Computed values

Within r2SCAN-L, BaCuSF (barium copper sulfur fluoride) [P4/nmm, No. 129] is found to have an atomic volume of 19.0 Å^3/atom.
Within optB88-vdW, TiAu2 [I4/mmm, No. 139] is found to have an atomic volume of 17.2 Å^3/atom. When it is measured, the volume is 16.74 Å³/atom (diffraction).
Within HSEsol, trirutile nickel tantalate is found to have an atomic volume of 11.1 Å^3/atom. In the lab, it shows a volume of 11.33 Å³/atom (diffraction).
antifluorite Rb2S [Fm-3m] was studied in MACE-MPA-0 (a learned potential that was trained on PBE), at its own relaxed structure and not DFT's, where its atomic volume equals 39.9 Å^3/atom. In the lab, it shows a volume of 37.31 Å³/atom (diffraction).
Within r2SCAN meta-GGA, akimotoite (magnesium metasilicate) [R-3, No. 148] is found to have an atomic volume of 8.8 Å^3/atom. When it is measured, the volume is 8.75 Å³/atom (diffraction).
Within LAK, full-Heusler Ni2NbGa is found to have an atomic volume of 13.6 Å^3/atom.
RuO2 (ruthenium dioxide) [Pa-3, No. 205] was studied in r2SCAN+D4, where its atomic volume equals 9.4 Å^3/atom. In the lab, RuO2 (P42/mnm) shows a volume of 10.46 Å³/atom (diffraction).
Within HSE06 hybrid DFT, scheelite-type PbWO4 [I41/a] is found to have an atomic volume of 15.2 Å^3/atom. Experimentally, PbWO4 (I41/a) has a volume of 14.87 Å³/atom (1 K, diffraction).
Yb2CdS4 [Fd-3m, No. 227] was studied in DFT (PBEsol), where its atomic volume equals 23.8 Å^3/atom. Measurements on it find a volume of 24.24 Å³/atom (diffraction).
Within DFT-LDA, ScCu2 [I4/mmm, No. 139] is found to have an atomic volume of 14.0 Å^3/atom.
LaNiO2 [P4/mmm] was studied in optB86b-vdW, where its atomic volume equals 13.0 Å^3/atom.
Within rev-vdW-DF2, β-lithium gallate is found to have an atomic volume of 10.9 Å^3/atom. In experiments on it, the volume is 10.75 Å³/atom (diffraction).
Within rev-vdW-DF2, rock-salt YbSe [Fm-3m] is found to have an atomic volume of 24.3 Å^3/atom. As measured, it has a volume of 26.09 Å³/atom (diffraction).
3C-silicon carbide was studied in rVV10, where its atomic volume equals 10.6 Å^3/atom. As measured, it has a volume of 10.35 Å³/atom (diffraction).
CsInCl3 [I4/m, No. 87] was studied in revPBE, where its atomic volume equals 37.3 Å^3/atom.
C15 LaRu2 was studied in r2SCAN meta-GGA, where its atomic volume equals 18.9 Å^3/atom. Experiment gives LaRu2 (Fd-3m) a volume of 19.49 Å³/atom (diffraction).
Within B3LYP, Cs4Ge(P2Se6)2 [Pca21, No. 29] (remark: it relaxed far from the starting structure) is found to have an atomic volume of 39.9 Å^3/atom. As measured, Cs4Ge(P2Se6)2 (Pca21) has a volume of 32.01 Å³/atom (293 K, diffraction).
Within r2SCAN0, cubic zirconium(IV) nitride is found to have an atomic volume of 11.0 Å^3/atom. Measurements on it find a volume of 10.94 Å³/atom (diffraction).
Within AM05, Fe3Al2Si4 [Cmcm, No. 63] is found to have an atomic volume of 12.1 Å^3/atom. In experiments on Fe3Al2Si4 (Cmcm), the volume is 12.81 Å³/atom (293 K, diffraction).
Within r2SCAN meta-GGA, matlockite-type BaClF [P4/nmm] is found to have an atomic volume of 23.4 Å^3/atom. In the lab, BaClF (P4/nmm) shows a volume of 23.25 Å³/atom (diffraction).
Within PET-OMATPES (a learned potential that was trained on r2SCAN), at its own relaxed structure and not DFT's, rock-salt ZrN [Fm-3m] is found to have an atomic volume of 12.1 Å^3/atom. Measurements on it find a volume of 11.99 Å³/atom (diffraction).
Within DFT (PBE), K2ReH9 [P-62m] is found to have an atomic volume of 12.5 Å^3/atom. Experimentally, it has a volume of 12.23 Å³/atom (diffraction).
cubic Laves phase ZrV2 was studied in LAK, where its atomic volume equals 18.4 Å^3/atom. In experiments on it, the volume is 17.09 Å³/atom (diffraction).
α-cadmium arsenide [I41/acd, No. 142] was studied in SCAN, where its atomic volume equals 25.6 Å^3/atom. Experiment gives it a volume of 25.36 Å³/atom (100 K, diffraction).
green phase BaTm2CuO5 was studied in DFT-LDA, where its atomic volume equals 12.5 Å^3/atom. In experiments on BaTm2CuO5 (Pnma), the volume is 13.28 Å³/atom (diffraction).
Within HSEsol, spinel CdSc2S4 is found to have an atomic volume of 21.7 Å^3/atom.
Within r2SCAN+rVV10, Ag5SbS4 [Cmc21, No. 36] is found to have an atomic volume of 20.6 Å^3/atom. Experimentally, Ag5SbS4 (Cmc21) has a volume of 20.80 Å³/atom (diffraction).
alpha-dicobalt silicide was studied in PET-OMat (a learned potential that was trained on PBE), at its own relaxed structure and not DFT's, where its atomic volume equals 10.7 Å^3/atom. When it is measured, the volume is 10.89 Å³/atom (diffraction).
Within BLYP, scheelite-type barium tungstate [I41/a, No. 88] is found to have an atomic volume of 18.1 Å^3/atom.
Within DFT (PBE), Zr5Pb3 [P63/mcm, No. 193] is found to have an atomic volume of 23.8 Å^3/atom. In the lab, Zr5Pb3 (P63/mcm) shows a volume of 23.04 Å³/atom (diffraction).
β-cadmium tellurite [Pnma, No. 62] was studied in PBE+D3, where its atomic volume equals 15.0 Å^3/atom. Experiment gives CdTeO3 (Pnma) a volume of 14.95 Å³/atom (293 K, diffraction).
SrZrO3 [Pnma] was studied in MS2, where its atomic volume equals 13.8 Å^3/atom. In the lab, it shows a volume of 13.79 Å³/atom (diffraction).